Calculated properties

Task: estimate the r²SCANh result for monoclinic MnB2O4 in C2/c.
Answer: r²SCANh bandgap Eg 5.22 eV and Eg,dir − Eg (r2SCANh) 0.00 eV

Task: estimate the r²SCANh result for NaMnFeO4 in Pc.
Answer: r²SCANh bandgap Eg 2.48 eV

Q: What does r²SCANh give for rhombohedral LaCoO3 in R-3c?
A: The r²SCANh bandgap Eg is 2.08 eV.
When it is measured, the band gap is 0.6 eV (rhombohedral distorted perovskite).

Task: estimate the r²SCANh result for chalcopyrite CuFeS2.
Answer: r²SCANh bandgap Eg 1.31 eV
When it is measured, the band gap is 0.53 eV (chalcopyrite).

Q: What does r²SCANh give for O'3-NaNiO2 in C2/m?
A: The r²SCANh bandgap Eg is 1.58 eV and the Eg,dir − Eg (r2SCANh) is 0.31 eV.

Task: estimate the r²SCANh result for V3O5 in Cmc21.
Answer: r²SCANh bandgap Eg 1.14 eV and Eg,dir − Eg (r2SCANh) 0.00 eV
In experiments on V3O5 (P2/c), the optical gap is 0.62 eV (298 K).

Task: estimate the r²SCANh result for layered LiCrO2 in R-3m.
Answer: r²SCANh bandgap Eg 4.41 eV and Eg,dir − Eg (r2SCANh) 0.01 eV

Task: estimate the r²SCANh result for cubic Cu5Fe3S6Cl2 in I-43m.
Answer: r²SCANh bandgap Eg 1.45 eV and Eg,dir − Eg (r2SCANh) 0.00 eV

Task: estimate the r²SCANh result for triclinic Ba3Y2Fe3O12 in P1.
Answer: r²SCANh bandgap Eg 1.79 eV and Eg,dir − Eg (r2SCANh) 0.00 eV

Task: estimate the r²SCANh result for orthorhombic Rb2Pt3Te4 in Fddd.
Answer: r²SCANh bandgap Eg 1.54 eV

Q: What does r²SCANh give for tetragonal Mn3O4 in I4_1/amd?
A: The r²SCANh bandgap Eg is 2.18 eV and the Eg,dir − Eg (r2SCANh) is 0.02 eV.

Task: estimate the r²SCANh result for tetragonal Rb2NiCoCl6 in P4/mmm.
Answer: r²SCANh bandgap Eg 3.10 eV and Eg,dir − Eg (r2SCANh) 0.00 eV